Calculated properties

compound & space group & case & method & remark & result & observed \\
\hline
α-ZrNBr & - & sheet, 1-layer slab & r2SCAN+D3(BJ) & - & mean electron effective mass 0.34 m_e & - \\
Cu3Al & Pmmm & neutral Al vacancy, 32-atom cell & PBEsol & - & density of states within about 0.4 eV of the Fermi level 0.298 states/eV per atom & - \\
orthorhombic ordered NaCl$_{0.75}$Br$_{0.25}$ & Immm, orthorhombic & V$_{\mathrm{Br}}^{0}$ defect, referenced to the elemental phases, 32 atoms per supercell, biaxial ε$_{∥}$ = -0.75% in (100) & PBE & doubtful & formation energy 4.00 eV & - \\
cubic ZnSn$_{3}$Te$_{4}$ & Pm$\bar{3}$m, cubic & - & PET-MAD-S 1.6 (machine-learned potential) & - & elastic Debye temperature 203.0 K & - \\
pyrite-type CdS2 & Pa-3 & Sb substituting for S, 1 in 16 & SevenNet-l3i5 (machine-learned potential) & - & substitution energy 0.63 eV & - \\
HfWO4 & P4/mmm & - & PET-OMat-S (machine-learned potential) & - & volume 10.8 Å³/atom & - \\
Ni3Fe & I4/mmm & (100) surface, 5.2 Å film & PBEsol & - & mean distance to the nearest neighbour 2.426 Å; distance between the film's outermost nuclei 3.476 Å; shortest distance between two atoms 2.422 Å & - \\
anatase TiO2 & I41/amd & (110) surface, 5.4 Å film & PBE & - & electron affinity 4.41 eV & TiO2 (anatase, I41/amd): electron affinity = 3.9 eV \\
monoclinic ordered GeS$_{0.5}$Se$_{0.5}$ & P2$_{1}$/m, monoclinic & sheet, 2 layers thick & rev-vdW-DF2 & - & hole mass (harmonic mean over directions) 0.312 m_e & - \\
2H-MoSe$_{2}$ & - & Se$_{\mathrm{Mo}}^{0}$ defect, 24-atom supercell & revTPSS & doubtful: the moment doesn't fit the electron count, so bands are partly filled on this k-mesh & net spin moment of the cell 0.608 μB; largest spin moment on one atom 0.204 μB & - \\
MnP-type PtGe & - & (100) face, 8.6 Å thin film & LDA & - & surface energy 1.69 J/m2 & - \\
cubic MnRh & Pm$\bar{3}$m, cubic & (110) face, 16.9 Å thin film & PBEsol & - & work function 4.62 eV & - \\
Cu2TlSe2 & I4/mmm & (101) surface, 11.0 Å film & r2SCAN & - & density of states within about 0.2 eV of the Fermi level 0.426 states/eV per atom & - \\
tetragonal AgGaS$_{2}$ & - & (110) face, 12.0 Å thin film & r2SCAN & - & electron affinity 4.16 eV & - \\
orthorhombic ordered Ge$_{0.0625}$Si$_{0.9375}$ & Amm2, orthorhombic & P$_{\mathrm{Si}}$ defect (site 10 of 11), sublattice concentration 1/30 & PBEsol & - & lattice constant a 3.858 Å; lattice constant b 7.714 Å; lattice constant c 21.63 Å; mean distance from the doped site to its 4 nearest neighbours 2.344 Å; change in volume per atom -0.847 % & - \\
monoclinic ordered Hf$_{0.25}$Ti$_{0.75}$Si & Pm, monoclinic & V$_{\mathrm{Ti}}^{0}$ defect (site 3 of 3), 32-atom supercell & PBEsol & - & density of states within about 0.4 eV of the Fermi level 0.450 states/eV per atom & - \\
2H-SiC & P6$_{3}$mc, hexagonal & B$_{\mathrm{C}}$ defect, sublattice concentration 1/18 & PBEsol & - & lattice constant a 3.090 Å; lattice constant c 5.092 Å; mean distance from the doped site to its 4 nearest neighbours 1.941 Å; change in volume per atom 1.238 % & - \\
tetragonal TiTaRu$_{2}$ & P4/mmm, tetragonal & - & PBE & - & density of states within about 0.4 eV of the Fermi level 0.774 states/eV per atom & - \\
orthorhombic HfZrCSi & Pmc2$_{1}$, orthorhombic & - & MACE-MPA-0 (machine-learned potential) & - & bulk modulus 156 GPa & - \\
monoclinic NaOH & - & H$_{\mathrm{i}}^{0}$ defect, 24-atom supercell & PBEsol & - & largest shift of a host atom 0.930 Å & - \\
hexagonal ScAl$_{3}$C$_{3}$ & P6$_{3}$/mmc, hexagonal & O$_{\mathrm{i}}^{0}$ defect, 42-atom supercell & PBEsol & - & largest shift of a host atom 0.254 Å & - \\
trigonal InGa$_{2}$P$_{3}$ & P3m1, trigonal & V$_{\mathrm{P}}^{0}$ defect (next to 1 Ga and 3 In), 24-atom host supercell, chemical potentials taken from the elemental phases & PBEsol & doubtful & formation energy 2.04 eV & - \\
tausonite (SrTiO$_{3}$) & - & V$_{\mathrm{O}}^{0}$ defect, 35-atom supercell & PBEsol & - & calculated widest gap near the Fermi level 2.197 eV; calculated gap between filled and empty levels 0.000 eV & undoped SrTiO3 (Pm-3m): band gap = 3.2 eV (powder, photoelectrochemical photocurrent spectrum) \\
orthorhombic CuSbS$_{2}$ & Pmn2$_{1}$, orthorhombic & (100) face, 7.7 Å thin film & PBEsol & doubtful & density of states within about 0.2 eV of the Fermi level 0.184 states/eV per atom & - \\